Simulation summary

Task: estimate the LAK result for Pb3HfTi2O9 (space group Cmmm) (remark: doubtful).
Answer: harmonic mean of the directional hole effective masses 0.514 m₀

Task: estimate the PBEsol result for hcp Rh (space group P6_3/mmc, #194).
Answer: average volume per atom 13.5 Å3/atom
Measurements on Rh (Fm-3m) find a volume of 13.75 Å³/atom (diffraction).

Task: estimate the PBE result for TiYAl2O6 (space group Imm2) (remark: doubtful).
Answer: electron effective mass 1.62 m₀

Task: estimate the r2SCAN+rVV10 result for W4S3Se5 (space group Cm) (Cm order with 50% unlike pairs).
Answer: calculated VBM–CBM gap 1.02 eV

Task: estimate the GFN1-xTB (tight binding) result for Mo4SSe6Te (space group Pm) (remark: doubtful: it relaxed to a cell whose proportions differ from the given one's by over 8%).
Answer: average volume per atom 19.8 Å3/atom

Task: estimate the TPSS result for GeSi2 (space group C2/m) (+2.4% uniaxial strain along [100]).
Answer: average volume per atom 21.6 Å3/atom

Task: estimate the PET-OMat-S (machine-learned potential) result for EuGa4 (space group I4/mmm, #139) (+4.5% biaxial strain in the (001) plane, other dimensions held).
Answer: E(ε) − E(0) 27.78 meV per atom and mean in-plane stress σ_∥ (positive = tensile) 4.268 GPa

Q: What does WC give for Zn2GaAl3 (space group Pmmm) (at 3 GPa)?
A: The density of states within about 0.2 eV of the Fermi energy is 0.373 states/eV per atom.